DFT results

* bismuth selenide (Bi3Se4), ultrathin sheet: LDA density of states N(E) averaged over approximately EF ± 0.4 eV 0.319 states/eV per atom
* rhombohedral antimony selenide, Sb_Se⁰ (6-fold site), 35-atom simulation cell, Sb-rich chemical potentials: PET-OMAD-S+D3(BJ) (machine-learned potential) ΔEf 0.65 eV
* HfZr3C4 (space group Pm-3m), V substituting for Zr, 1 in 12: PBEsol substitution energy 1.82 eV
* cesium chloride (CsCl) (space group #221), (110) face, 8.4 Å slab: LDA calculated direct band gap 4.417 eV [observed: bulk CsCl (Pm-3m): band gap = 8.3 eV]
* rhombohedral graphite (C) (space group R-3m): rev-vdW-DF2 lattice parameter along the a axis 2.466 Å, lattice parameter c 9.917 Å [observed: a = 2.461, c = 10.061 Å (graphite β, rhombohedral, hexagonal axes)]
* lanthanum titanium bismuth oxide (La2TiBiO6) (space group #146), Sn_Ti, on 1 of 4 sublattice sites: PBEsol substitution energy 4.58 eV
* β-silicon nitride, C_N (site 1 of 2), on 1 of 16 sublattice sites: LDA (remark: doubtful) total spin moment ms of the cell 0.500 μ_B, max. atomic spin moment ms 0.182 μ_B
* TiSiC2 (space group #160), N_C (next to 1 Si and 3 Ti), on 1 of 14 sublattice sites: r2SCAN (remark: doubtful: the moment doesn't fit the electron count, so bands are partly filled on this k-mesh) total spin moment ms of the cell 0.770 μ_B, max. atomic spin moment ms 0.082 μ_B
* AlVSe2S2 (space group #6), ultrathin sheet, 2 layers thick: LDA max. atomic spin moment ms 0.346 μ_B
* rock-salt HfC (space group Fm-3m), (110) surface, 13.0 Å film: LDA density of states N(E) averaged over approximately EF ± 0.2 eV 0.319 states/eV per atom
* copper silver iodide (CuAg3I4) (space group #215): GFN1-xTB (tight binding) V/N 34.3 Å³ per atom
* BP, sheet: PET-OMat-S+D3(BJ) (machine-learned potential) mean 2D Young's modulus 129.5 N/m
* magnesium gallium aluminum oxide (Mg2GaAl3O8) (space group #12), H_i⁰, calculated in a cell of 28 atoms: PBE maximum change in position of a host atom 0.360 Å
* WMoSe4 (space group P-6m2): r2SCAN calculated largest eigenvalue gap in the neighborhood of the Fermi level 1.001 eV, calculated ε(lowest unoccupied) − ε(highest occupied) 1.001 eV [observed: Mo0.5W0.5Se2 (monolayer, P63/mmc): optical gap = 1.63 eV (monolayer, 12 K, photoluminescence)]
* iron nickel boride (FeNiB) (space group #69), (110) face, 5.3 Å slab: LDA total magnetic moment per atom 0.81 μ_B/atom
* SnSb2Te4, sheet, under +1% of biaxial strain in its plane: PBEsol E_vac − E_VBM 4.95 eV
* scandium aluminum nitride (ScAlN2) (space group #156), (11-20) face, 8.3 Å slab: PBE E_vac − E_VBM 4.26 eV
* TaSiC2 (space group #186): PBEsol (remark: without LO-TO splitting) highest-frequency Γ mode without LO–TO splitting 711 1/cm
* In5P4Sb (space group I-4m2): PBEsol C44 36.09 GPa
* NbSeSBr2 (space group #8): PBE+D3(BJ) V/N 24.5 Å³ per atom
* (11-20)-oriented AlB2-type scandium diboride surface, 10.9 Å slab: PBEsol WF 3.75 eV [observed: work function = 5 eV (single crystal, (11-20) face, synchrotron X-ray photoemission)]
* Pt-Pb compound PtPb4 (space group #68), (001) face, 13.3 Å slab: PBEsol surface energy σ 0.63 J m-2
* W2GeSi3, (010) thin film, t_film ≈ 12 Å, surface ∥ parent {110}_tet: PBE WF 4.34 eV
* Ta2PdSe6 (space group C2/m), sheet, 1 layer: r2SCAN+rVV10 WF 5.16 eV
* Mo2S3Se (space group #11), ultrathin sheet, 3 layers thick: rev-vdW-DF2 (remark: doubtful) electron band mass 0.63 mₑ
* (100)-oriented β-gallium oxide surface (space group #12), 11.9 Å slab: HSE06@PBE E_vac − E_VBM 8.39 eV
* ZrGeTe4 (space group Cmc21), (110) surface, 7.7 Å film: PBE0@PBE E_vac − E_VBM 5.38 eV
* vanadium chromium arsenide (VCrAs2) (space group #26), (010) face, 18.5 Å slab: r2SCAN mean distance to the closest neighbouring atom 2.377 Å, slab thickness d between the centres of the outermost atoms 16.66 Å, shortest interatomic contact 2.294 Å
* (001)-oriented Ge2Si3 surface (space group #12), film thickness: 16.0 Å, termination: H: PBEsol E_vac − E_VBM 4.68 eV
* gallium aluminum arsenide (Ga2AlAs3) (space group #44), (100) face, 6.1 Å slab: HSE06@PBE calculated direct band gap 1.492 eV
* HgZnSSe (space group #160), V_Hg⁰, 28-atom supercell, elemental reference states: PBEsol ΔEf 2.47 eV
* Cd3SSe2 (space group #8): PBEsol lattice parameter along the a axis 22.06 Å, length of lattice vector b 4.247 Å, lattice parameter c 6.930 Å, density ρ 5.393 g/cm³, mean distance to the closest neighbouring atom 2.573 Å, interaxial angle β in the conventional cell 90.02 degrees